First-principles data

compound	symmetry	case	experiment	method	formation energy from the elements [eV per atom]
Mn<sub>18</sub>Be<sub>8</sub>AlSi<sub>27</sub>	P4mm	-	-	r2SCAN	-0.26
RaFe<sub>2</sub>O<sub>3</sub>(OH)<sub>2</sub>·9H<sub>2</sub>O	P-1	-	-	r²SCAN+U+rVV10	-1.26
Ni<sub>7</sub>Fe<sub>22</sub>O<sub>40</sub>	P-1	-	-	r²SCAN+U	-1.59
NbWO<sub>4</sub>	P2<sub>1</sub>	-	-	r2SCAN	-2.42
MgFe<sub>2</sub>Ni<sub>3</sub>Sb<sub>3</sub>	I-4m2	-	-	r2SCAN	-0.20
LuMgCo<sub>2</sub>	Pmma	-	-	r2SCAN	-0.10
LaCuO<sub>3</sub>	R-3c	-	-	r²SCAN+U	-2.27
GaMoSbSe5	C2	-	-	r²SCAN+rVV10	-0.54
Mg<sub>2</sub>ScV<sub>3</sub>N<sub>6</sub>	C2/m	-	-	r2SCAN	-1.35
Cu<sub>3</sub>SiTe	Cmcm	-	-	r²SCAN+rVV10	0.00
Zr<sub>2</sub>SnS<sub>6</sub>	P3m1	-	-	r²SCAN+rVV10	-1.37
Ti<sub>2</sub>FeNi	Fm-3m	without spin polarization	Ti2FeNi (alloy, Pm-3m): formation enthalpy = -136.8 kJ/mol (300 K, solution calorimetry in liquid Al)	r2SCAN	-0.24
Al<sub>2</sub>ZrO<sub>5</sub>	Cmcm	-	-	r2SCAN	-3.36
NbMn<sub>2</sub>	Fd-3m	-	NbMn2 (P63/mmc): formation enthalpy = -45.2 kJ/mol, or -0.156 eV per atom (at 298 K, by drop calorimetry)	r²SCAN+rVV10	-0.01
MgFeTe<sub>3</sub>	P2<sub>1</sub>	without spin polarization	-	r²SCAN+rVV10	-0.37
KBa3Ni2Sb2O12	R3m	-	-	r2SCAN	-1.96